First-principles data

NiAs-type MgTe (P63/mmc) / HSE06 / calculated band gap: 1.50 eV; vs experimental value: MgTe (F-43m): band gap 3.67 eV (2 K)
YGaF6 (R-3) / DD-r2SCANH with spin-orbit coupling / calculated band gap: 12.99 eV